Calculated properties

Task: estimate the HSEsol result for AgAuTe4 (P2/c).
Answer: elastic constant C33 96.4 GPa, elastic constant C44 18.7 GPa and elastic constant C66 32.3 GPa

Task: estimate the DFT-LDA result for Ta₂AlC MAX phase (P6₃/mmc, no. 194).
Answer: elastic constant C33 353 GPa, elastic constant C44 166 GPa and elastic constant C66 123 GPa

Q: What does vdW-DF3-opt2 give for rocksalt MgS?
A: The elastic constant C33 is 151 GPa, the elastic constant C44 is 55.9 GPa and the elastic constant C66 is 55.9 GPa.

Task: estimate the PBE0 result for BaMgF₄ (Cmc2₁, no. 36).
Answer: elastic constant C33 99.5 GPa, elastic constant C44 22.1 GPa and elastic constant C66 31.0 GPa

Task: estimate the PBE+U result for hexagonal LuMnO₃ (P6₃cm, no. 185).
Answer: elastic constant C33 311 GPa, elastic constant C44 93.3 GPa and elastic constant C66 53.0 GPa

Q: What does PBE+D3 give for CaWO4 (I41/a)?
A: The elastic constant C33 is 124 GPa, the elastic constant C44 is 30.9 GPa and the elastic constant C66 is 38.1 GPa.
Experiment gives CaWO4 (I41/a) a C33 of 128 GPa (single crystal, 293 K), a C44 of 34 GPa (single crystal, 293 K) and a C66 of 40.7 GPa (scheelite, single crystal, 298 K).

Q: What does rev-vdW-DF2 give for B1 PbS?
A: The elastic constant C33 is 140 GPa, the elastic constant C44 is 19.2 GPa and the elastic constant C66 is 19.2 GPa.
In the lab, it shows a C44 of 23 GPa (300 K).

Task: estimate the DFT-LDA result for CaF2 (Fm-3m).
Answer: elastic constant C33 186 GPa, elastic constant C44 38.8 GPa and elastic constant C66 38.8 GPa
As measured, CaF2 (Fm-3m) has a C44 of 34.7 GPa (cubic, single crystal, 298 K) and a C66 of 33.8 GPa (fluorite, single crystal).

Task: estimate the LAK result for Mg₂Pb (Fm3̄m, no. 225).
Answer: elastic constant C33 64.9 GPa, elastic constant C44 31.1 GPa and elastic constant C66 31.1 GPa
Experiment gives it a C44 of 30.9 GPa.

Q: What does revTPSS give for B2 TlBr?
A: The elastic constant C33 is 40.4 GPa, the elastic constant C44 is 11.2 GPa and the elastic constant C66 is 11.2 GPa.
Measurements on it find a C44 of 7.57 GPa (cubic, single crystal, 298 K).

Q: What does HSE06 hybrid DFT give for BaZnF₄ (Cmc2₁, no. 36)?
A: The elastic constant C33 is 83.5 GPa, the elastic constant C44 is 18.4 GPa and the elastic constant C66 is 27.6 GPa.

Task: estimate the BEEF-vdW result for B2 NiAl (Pm-3m).
Answer: elastic constant C33 205 GPa, elastic constant C44 115 GPa and elastic constant C66 115 GPa
As measured, it has a C44 of 112 GPa (B2, single crystal, 298 K).

Task: estimate the DFT (PBE) result for rocksalt RbF.
Answer: elastic constant C33 48.6 GPa, elastic constant C44 10.6 GPa and elastic constant C66 10.6 GPa
Experiment gives RbF (Fm-3m) a C44 of 9.1 GPa (rock salt, single crystal).

Task: estimate the r²SCAN+D4 result for double hexagonal close-packed La.
Answer: elastic constant C33 47.1 GPa, elastic constant C44 11.6 GPa and elastic constant C66 11.4 GPa

Q: What does BLYP give for rocksalt TaC?
A: The elastic constant C33 is 641 GPa, the elastic constant C44 is 169 GPa and the elastic constant C66 is 169 GPa.
In experiments on it, the C44 is 190 GPa (B1, single crystal, neutron data).

Task: estimate the optB88-vdW result for CeAl2 (Fd-3m).
Answer: elastic constant C33 143 GPa, elastic constant C44 38.2 GPa and elastic constant C66 38.2 GPa

Q: What does optB86b-vdW give for rocksalt YSb?
A: The elastic constant C33 is 151 GPa, the elastic constant C44 is 24.9 GPa and the elastic constant C66 is 24.9 GPa.

Q: What does PBE+D3 give for rock-salt YbSe (Fm-3m)?
A: The elastic constant C33 is 159 GPa, the elastic constant C44 is 29.6 GPa and the elastic constant C66 is 29.6 GPa.

Q: What does rev-vdW-DF2 give for calcite-type MgCO₃?
A: The elastic constant C33 is 149 GPa, the elastic constant C44 is 55.6 GPa and the elastic constant C66 is 91.1 GPa.
In the lab, it shows a C33 of 153.7 GPa (Brillouin spectroscopy), a C44 of 59.7 GPa (Brillouin spectroscopy) and a C66 of 93 GPa (Brillouin scattering).

Q: What does DFT (PBEsol) give for Ni₃₁Si₁₂ (P321, no. 150)?
A: The elastic constant C33 is 336 GPa, the elastic constant C44 is 64.5 GPa and the elastic constant C66 is 78.6 GPa.

Task: estimate the SCAN result for rhombohedral Sb₂Te₃ (R3̄m, no. 166).
Answer: elastic constant C33 11.1 GPa, elastic constant C44 6.9 GPa and elastic constant C66 22.2 GPa

Q: What does r²SCAN0 give for Si₂ON₂ (Cmc2₁, no. 36)?
A: The elastic constant C33 is 353 GPa, the elastic constant C44 is 151 GPa and the elastic constant C66 is 83.4 GPa.

Q: What does DFT-LDA give for ReB₄ (P6₃/mmc, no. 194)?
A: The elastic constant C33 is 1077 GPa, the elastic constant C44 is 195 GPa and the elastic constant C66 is 236 GPa.

Q: What does B3LYP give for reedmergnerite (NaSi₃BO₈)?
A: The elastic constant C33 is 114 GPa, the elastic constant C44 is 60.9 GPa and the elastic constant C66 is 38.5 GPa.